Simulation summary

| Compound | Space group | System | Method | Remark | Result | experiment |
|---|---|---|---|---|---|---|
| Pt4As8H | P1, no. 1 | NM calculation | r2SCAN meta-GGA | - | formation energy -0.44 eV/atom | - |
| TiInB | P-6m2, no. 187 | - | r2SCAN meta-GGA | - | cohesive energy 5.04 eV/atom; states at Fermi level 0.349 per eV per atom | - |
| ZrTa2O7 | C2/c, no. 15 | H interstitial | the study of a defect (r2SCAN, against HSE06's band edges) | - | defect's formation energy in mid-gap, under the growth that favours it -0.06 eV | - |
| Ba3O2(O2) | I4/mmm, no. 139 | (112)-oriented surface | r2SCAN meta-GGA | - | surface energy 0.51 J/m2 | - |
| Sn2GeO6 | P42/mnm, no. 136 | - | evGW0 | - | calculated band gap 3.75 eV | - |
| Na2Ba4Ca3MgB6N12 | Cm, no. 8 | - | r2SCAN meta-GGA | - | formation energy -1.18 eV/atom | - |
| Ac3Ni4Rh2B6C3 | I4/mmm, no. 139 | - | r2SCAN meta-GGA | - | volume 12.7 Å³/atom | - |
| Li4Ru6Ga2Al5 | I4/mmm | (001) surface | r2SCAN meta-GGA | - | surface energy 0.47 J/m2 | - |
| NbNi4As2 (101) | P42/mnm, no. 136 | NM calculation | r2SCAN meta-GGA | - | surface energy 1.51 J/m2 | - |
| ordered PdSb0.5AsP0.5 | P2/c, no. 13 | - | r2SCAN meta-GGA | - | net magnetic moment 0.00 μB/atom | - |
| Zn(OH)F | Pnma | - | derived from HSE06, and from the study of self-trapping (r2SCAN, with the carrier's self-interaction removed), with any spin-orbit correction | - | calculated band gap, with any spin-orbit shift, less the depth of the self-trapped hole's level 3.11 eV | - |
| CaGdPt2 | P4/mmm, no. 123 | - | r2SCAN meta-GGA | - | volume 21.5 Å³/atom | - |
| SiSe | Cmc21 | - | r2SCAN+rVV10 | - | energy above competing phases 47 meV/atom | - |
| LuSc2WRu4 | Fd-3m, no. 227 | - | r2SCAN meta-GGA | - | energy above competing phases -2 meV/atom; states at Fermi level 0.30 per eV per atom | - |
| PbTi2O6 | C2/m, no. 12 | - | r2SCAN+U | - | mass that the first step gives off as O2 2.7 % | - |
| Ac4Al3CrO12 | P4/mmm | - | r2SCAN meta-GGA | - | largest atomic moment 2.31 μB; magnetisation 0.00 T; lead of parallel spins over the best other order -60 meV per magnetic atom | - |
| Sr5Mg24Ge18 | Cmmm, no. 65 | - | r2SCAN meta-GGA | - | formation energy -0.41 eV/atom | - |
| ZnInSnN3 | Pnnm, no. 58 | Cu interstitial | r2SCAN meta-GGA | may include the filling of a band | binding energy of one added Cu atom -1.85 eV | - |
| DyLuCu2O4 | P2/m, no. 10 | - | r2SCAN meta-GGA | - | holes' distance to the next band at their edge 0.35 eV | - |
| Sr2MgRuSi2 | P4/nmm | - | r2SCAN meta-GGA | - | volume 23.9 Å³/atom | - |
| Y2C2Te (001) | I41/amd, no. 141 | - | r2SCAN+rVV10 | - | work function 3.50 eV | - |
| ZnMo6S14Cl10 | R3m, no. 160 | - | r2SCAN+D4 | - | volume 25.4 Å³/atom | - |
| MgCd4O5 | I-4 | - | HSE06 with spin-orbit coupling where it matters, over all directions | - | mean electron effective mass 0.23 m_e | - |
| BaY4Ga5 | Cmcm, no. 63 | - | r2SCAN+rVV10 | - | shear modulus 31 GPa; Young's modulus 75 GPa | - |
| GaAlO3 | Pnma, no. 62 | - | r2SCAN+rVV10 | - | calculated band gap 4.28 eV | GaAlO3 (alloy, R-3c): band gap = 6.45 eV (film, XPS energy-loss onset) |
| 1T-vanadium(IV) sulfide | P-3m1, no. 164 | - | r2SCAN meta-GGA | - | formation energy -1.02 eV/atom | - |
| Ti3Os2Cd2 | I4/mmm, no. 139 | - | r2SCAN meta-GGA | - | shear modulus 72 GPa; Young's modulus 185 GPa | - |
| Mn3In2Cl8 | C2/m, no. 12 | - | r2SCAN+rVV10 | - | volume 27.0 Å³/atom | - |
| ordered LiMg0.3Zn0.7N | C222, no. 21 | - | r2SCAN meta-GGA | - | shear modulus 92 GPa; Young's modulus 220 GPa | - |
| ordered Zr0.5Ti0.5Se2 | P2/m, no. 10 | - | vdW-DF3-opt2 | - | calculated band gap 0.00 eV | - |
| Ca6La5InGa18O6S36 | P1, no. 1 | - | HSE06 hybrid DFT | - | formation energy -1.52 eV/atom | - |
| Cs2Rb2PdTe2Cl2 | Cmcm, no. 63 | - | r2SCAN+rVV10 | - | bulk modulus 23 GPa | - |